A C-for-N substitution in rhombohedral CdZrN2 (space group R-3m, no. 166) (1 in every 14 substituted) was studied in DFT-PBEsol, where its unit cell dimension a equals 3.320 Å, its c-axis length equals 16.02 Å, its average distance from the dopant site to its 6 nearest neighbors equals 2.317 Å and its ΔV_atom/V_atom equals 0.482 %.
Within DFT-PBEsol, a F-for-H substitution (next to 2 Ga, 2 H and 1 Zr) in monoclinic ZrGaH3 (space group C2/c, no. 15) (1 in every 18 substituted) is found to have a unit cell dimension a of 3.498 Å, a c-axis length of 5.607 Å, an average distance from the dopant site to its 5 nearest neighbors of 2.187 Å and a ΔV_atom/V_atom of 3.153 %.
Experimentally, EuAg4Sb2 (R-3m) has a = 4.724 Å (single crystal, single-crystal X-ray diffraction). rhombohedral EuAg4Sb2 (space group R-3m, no. 166) was studied in DFT-PBE, where its unit cell dimension a equals 4.753 Å and its c-axis length equals 24.64 Å.
trigonal MgCd2ZnS4 (space group P3m1, no. 156) was studied in DFT-PBEsol, where its unit cell dimension a equals 4.006 Å and its c-axis length equals 13.13 Å.
In experiments on Rb2Zr3OF12 (R-3m), a = 7.719, c = 29.63 Å (diffraction). Within DFT-PBEsol, rhombohedral Rb2Zr3OF12 (space group R-3m, no. 166) is found to have a unit cell dimension a of 7.717 Å and a c-axis length of 29.77 Å.
B substituting for Si in PbSiGe2 (space group P-4m2) (1 in 8) was studied in DFT-PBEsol, where its unit cell dimension a equals 4.091 Å, its c-axis length equals 6.015 Å, its average distance from the dopant site to its 4 nearest neighbors equals 2.143 Å and its ΔV_atom/V_atom equals -2.653 %.
When Pd2Ge (P-62m) is measured, a = 6.712, c = 3.408 Å (Fe2P type) and the density is 10.69 g/cm³ (Fe2P type, X-ray density). Within DFT-PBEsol, hexagonal Pd2Ge (space group P-62m) is found to have a unit cell dimension a of 6.712 Å, a c-axis length of 3.391 Å, a mass density of 10.75 g/cc, an average nearest-neighbor distance of 2.523 Å and a closest atom–atom distance of 2.473 Å.
tetragonal AgHf2Sb3 (space group P-4m2, no. 115) was studied in DFT-PBEsol, where its unit cell dimension a equals 3.952 Å and its c-axis length equals 8.483 Å.
A Se-for-S substitution in pyrite cobalt disulfide (x_Se = 12.5%) was studied in DFT-PBEsol, where its unit cell dimension a equals 5.435 Å, its average distance from the dopant site to its 4 nearest neighbors equals 2.320 Å and its ΔV_atom/V_atom equals 2.293 %.
Experiment gives In2O3 (R-3c) a = 5.478, c = 14.51 Å (rhombohedral) and a density of 7.3115 g/cm³ (α, corundum). Within DFT-PBE, rhombohedral indium(III) oxide is found to have a unit cell dimension a of 5.566 Å, a c-axis length of 14.73 Å, a mass density of 7.000 g/cc, an average nearest-neighbor distance of 2.152 Å and a closest atom–atom distance of 2.152 Å.
Within DFT-PBEsol, a Pb-for-Tl substitution in cubic KTlCr2F6 (space group Fm-3m, no. 225) (1 in every 4 substituted) is found to have a unit cell dimension a of 8.311 Å, an average distance from the dopant site to its 12 nearest neighbors of 2.794 Å and a ΔV_atom/V_atom of 0.874 %.
Within DFT-PBE, Lu substituting for Hf in HfO2 (space group P42/nmc) (1 in 8) is found to have a unit cell dimension a of 3.625 Å.
Within DFT-PBE, a K-for-Sr substitution in orthorhombic strontium hafnate (SrHfO3) (space group Imma, no. 74) (1 in every 6 substituted) is found to have a unit cell dimension a of 5.841 Å, a unit-cell parameter b of 8.218 Å, a c-axis length of 5.839 Å, an average distance from the dopant site to its 5 nearest neighbors of 2.853 Å and a ΔV_atom/V_atom of 0.813 %.
A Cu-for-Mn substitution in tetragonal KMn2As2 (space group I4/mmm, no. 139) (1 in every 10 substituted) was studied in DFT-PBE, where its unit cell dimension a equals 3.981 Å, its c-axis length equals 13.98 Å, its average distance from the dopant site to its 4 nearest neighbors equals 2.454 Å and its ΔV_atom/V_atom equals 0.403 %.
Within DFT-PBE, WMoN2 (space group Pmm2) is found to have a unit cell dimension a of 2.869 Å, a unit-cell parameter b of 2.878 Å and a c-axis length of 4.976 Å.
monoclinic IrCu2Al3 (space group C2/m, no. 12) was studied in DFT-PBEsol, where its unit cell dimension a equals 4.197 Å, its unit-cell parameter b equals 12.52 Å and its c-axis length equals 2.983 Å.
half-Heusler YAuSn (space group F-43m, no. 216) was studied in DFT-r2SCAN, where its unit cell dimension a equals 6.699 Å.
Within DFT-PBEsol, triclinic Sn5Ge (space group P1, no. 1) is found to have a unit cell dimension a of 4.531 Å, a unit-cell parameter b of 7.848 Å and a c-axis length of 11.96 Å.
Within DFT-r2SCAN, a Sb-for-Ge substitution (site 3 of 3) in monoclinic SnSi4C2Ge3 (space group Cm, no. 8) (1 in every 9 substituted) is found to have a unit cell dimension a of 12.25 Å, a unit-cell parameter b of 3.722 Å, a c-axis length of 9.021 Å, an average distance from the dopant site to its 4 nearest neighbors of 2.550 Å and a ΔV_atom/V_atom of 1.810 %.
rhombohedral cobalt metastannate (CoSnO3) (space group R-3, no. 148) was studied in DFT-PBEsol, where its unit cell dimension a equals 5.252 Å, its c-axis length equals 14.06 Å, its mass density equals 6.691 g/cc, its average nearest-neighbor distance equals 2.040 Å and its average distance from Co to its 6 nearest neighbors equals 2.105 Å.
A Ni-for-Co substitution (4-fold site) in spinel tricobalt tetrasulfide (x_Ni = 8.33%) was studied in DFT-PBEsol, where its unit cell dimension a equals 9.159 Å, its average distance from the dopant site to its 4 nearest neighbors equals 2.133 Å and its ΔV_atom/V_atom equals 0.347 %.
Within DFT-PBEsol, monoclinic In6PAs3Sb2 (space group Cm, no. 8) is found to have a unit cell dimension a of 5.868 Å, a unit-cell parameter b of 5.770 Å and a c-axis length of 17.21 Å.
Within DFT-PBE, cubic Li2LaAl (space group Fm-3m, no. 225) is found to have a unit cell dimension a of 6.983 Å.
tetragonal Cd2SSe (space group P4/mmm, no. 123) was studied in DFT-PBEsol, where its unit cell dimension a equals 3.906 Å, its c-axis length equals 5.529 Å, its mass density equals 6.611 g/cc, its average nearest-neighbor distance equals 2.762 Å and its closest atom–atom distance equals 2.762 Å.